DFT results

PBEsol gives an isolated sheet of Ga₆Se₃Te₂S an a-axis length of 6.620 angstrom and a height difference Δz between the highest and lowest atoms of 4.991 angstrom. PBE+D3(BJ) predicts that WSeS (space group P-6m2) has an a-axis length of 3.214 angstrom and a length of lattice vector c of 12.46 angstrom. r2SCAN predicts that a substitutional F impurity at the O site in a sheet of CdH₂O₂ (1 out of 14) has an a-axis length of 3.542 angstrom, a height difference Δz between the highest and lowest atoms of 4.564 angstrom, an avg. dopant–NN distance of 0.949 angstrom and a ΔA_atom/A_atom of 1.205 %. Measurements on Sr2CrO4 (I4/mmm) find a = 3.819, c = 12.505 Å (powder XRD). PBE predicts that alpha-Sr2CrO4 (space group I4/mmm) has an a-axis length of 3.808 angstrom, a length of lattice vector c of 12.74 angstrom, a ρ of 5.235 g/cm^3, an average nearest-neighbor distance of 2.105 angstrom and a shortest interatomic distance of 1.904 angstrom. PBE+D3(BJ) predicts that Mo₂W₂S₃Se₅ (space group P3m1, trigonal) has an a-axis length of 3.228 angstrom and a length of lattice vector c of 24.96 angstrom. PBEsol predicts that a substitutional Cd impurity at the Li site (6-fold site) in Li₃N (space group P6/mmm, hexagonal) (1 out of 24) has an a-axis length of 3.684 angstrom, a length of lattice vector c of 3.867 angstrom, a doped-site bond distance d_avg, averaged over the 6 nearest neighbours of 2.275 angstrom and a relative variation of the volume per atom of 4.810 %. PBEsol gives a substitutional Sc impurity at the Zr site in ordered Hf₀.₆Zr₀.₄N (space group R3̄m, rhombohedral) (dopant: Sc, 25%) an a-axis length of 3.190 angstrom, a length of lattice vector c of 39.14 angstrom, a doped-site bond distance d_avg, averaged over the 6 nearest neighbours of 2.258 angstrom and a relative variation of the volume per atom of -0.594 %. PBE predicts that a substitutional C impurity at the N site (site 2 of 3) in ordered Hf₀.₆Ti₀.₄N (space group R3̄m, rhombohedral) (dopant: C, 20%) has an a-axis length of 3.165 angstrom, a length of lattice vector c of 38.27 angstrom, a doped-site bond distance d_avg, averaged over the 6 nearest neighbours of 2.264 angstrom and a relative variation of the volume per atom of 1.550 %. PBE predicts that a substitutional Bi impurity at the Te site in Hg₂Mg₂Se₃Te (space group P3m1, trigonal) (1 out of 4) has an a-axis length of 4.414 angstrom, a length of lattice vector c of 14.55 angstrom, a doped-site bond distance d_avg, averaged over the 4 nearest neighbours of 2.864 angstrom and a relative variation of the volume per atom of 0.554 %. LDA predicts that a substitutional Co impurity at the Pt site (site 2 of 3) in PdPt₃Si₄ (space group Pm, monoclinic) (with 8.33% cobalt and +1.5% equibiaxial strain parallel to (010) in the ordered crystal's frame) has an a-axis length of 5.622 angstrom, a unit-cell edge length b of 3.460 angstrom, a length of lattice vector c of 6.016 angstrom, a doped-site bond distance d_avg, averaged over the 10 nearest neighbours of 2.574 angstrom and a relative variation of the volume per atom of -1.218 %. PBE gives WMo3 (space group R-3m) an a-axis length of 8.959 angstrom, a length of lattice vector c of 2.746 angstrom, a ρ of 12.31 g/cm^3, an average nearest-neighbor distance of 2.744 angstrom and a shortest interatomic distance of 2.744 angstrom. Measurements on Ag2O (Pn-3m) find a = 4.69 Å (cuprite) and a density of 7.14 g/cm³ (298 K). PBEsol predicts that cubic Ag2O (space group Pn-3m) has an a-axis length of 4.715 angstrom, a ρ of 7.340 g/cm^3, an average nearest-neighbor distance of 2.042 angstrom and a shortest interatomic distance of 2.042 angstrom. PBEsol gives a substitutional O impurity at the N site (site 1 of 4) in ordered In₀.₅Al₀.₅N (space group Cm, monoclinic) (dopant: O, 6.25%) an a-axis length of 12.15 angstrom, a unit-cell edge length b of 3.304 angstrom, a length of lattice vector c of 5.794 angstrom, a doped-site bond distance d_avg, averaged over the 4 nearest neighbours of 2.093 angstrom and a relative variation of the volume per atom of 0.594 %. PBEsol gives a substitutional Pd impurity at the Cu site in AlCuCo (space group F4̄3m, cubic) (1 out of 8) an a-axis length of 5.502 angstrom, a doped-site bond distance d_avg, averaged over the 8 nearest neighbours of 2.468 angstrom and a relative variation of the volume per atom of 2.348 %. PBEsol predicts that a substitutional F impurity at the O site (4-fold site) in A-type La₂O₃ (1 out of 18) has an a-axis length of 3.910 angstrom, a length of lattice vector c of 6.042 angstrom, a doped-site bond distance d_avg, averaged over the 4 nearest neighbours of 2.473 angstrom and a relative variation of the volume per atom of 0.404 %. PBEsol gives LiSbTe2 (space group P-421m) an a-axis length of 7.316 angstrom and a length of lattice vector c of 4.346 angstrom. r2SCAN gives a substitutional N impurity at the O site in Al₂O₃ (space group R3̄, rhombohedral) (1 out of 24) an a-axis length of 4.815 angstrom, a length of lattice vector c of 13.40 angstrom, a doped-site bond distance d_avg, averaged over the 4 nearest neighbours of 1.976 angstrom and a relative variation of the volume per atom of 0.676 %. PBE predicts that Ti substituting for Zr in ZrO2 (space group P42/nmc) (1 in 8) has an a-axis length of 3.630 angstrom, a length of lattice vector c of 5.133 angstrom, a doped-site bond distance d_avg, averaged over the 4 nearest neighbours of 1.887 angstrom and a relative variation of the volume per atom of -2.413 %. PBE predicts that a substitutional Mo impurity at the Re site in ReTa (space group Cmmm, orthorhombic) (1 out of 16) has an a-axis length of 3.199 angstrom, a unit-cell edge length b of 4.590 angstrom, a length of lattice vector c of 4.474 angstrom, a doped-site bond distance d_avg, averaged over the 8 nearest neighbours of 2.777 angstrom and a relative variation of the volume per atom of 0.159 %. PBEsol predicts that a substitutional Zn impurity at the Al site (site 2 of 2) in AlGaInAs₃ (space group P3m1, trigonal) (dopant: Zn, 25%) has an a-axis length of 4.089 angstrom, a length of lattice vector c of 20.33 angstrom, a doped-site bond distance d_avg, averaged over the 4 nearest neighbours of 2.467 angstrom and a relative variation of the volume per atom of -0.449 %. In the lab, Fe (Fm-3m) shows a = 3.577 Å (nanostructure). In the lab, Fe (cubic) shows a density of 7874 kg/m³, or 7.874 g/cm³ (298 K). PBEsol predicts that Fe (space group Fm-3m) (remark: doubtful) has an a-axis length of 3.402 angstrom, a ρ of 9.419 g/cm^3, an average nearest-neighbor distance of 2.406 angstrom and a shortest interatomic distance of 2.406 angstrom. In the lab, MgCsCl3 (P63/mmc) shows a = 7.26, c = 6.18 Å (single crystal, single-crystal X-ray diffraction) and a density of 3.09 g/cm³ (hexagonal, CsNiCl3 type, single crystal, X-ray density). PBEsol predicts that MgCsCl₃ (space group P6₃/mmc, hexagonal) has an a-axis length of 7.188 angstrom, a length of lattice vector c of 6.142 angstrom, a ρ of 3.185 g/cm^3, an average nearest-neighbor distance of 2.712 angstrom and a mean Cs–neighbor distance (12 nearest neighbors) of 3.683 angstrom. PBE gives Cu₃InO₂ (space group R3̄m, rhombohedral) an a-axis length of 5.898 angstrom, a length of lattice vector c of 9.808 angstrom, a ρ of 5.690 g/cm^3, an average nearest-neighbor distance of 1.968 angstrom and a shortest interatomic distance of 1.855 angstrom. PBEsol predicts that ordered Ga₀.₅Al₀.₅Bi (space group P3m1, trigonal) (ε_biaxial = +2%, strain plane (0001)) has an a-axis length of 4.560 angstrom and a length of lattice vector c of 7.290 angstrom.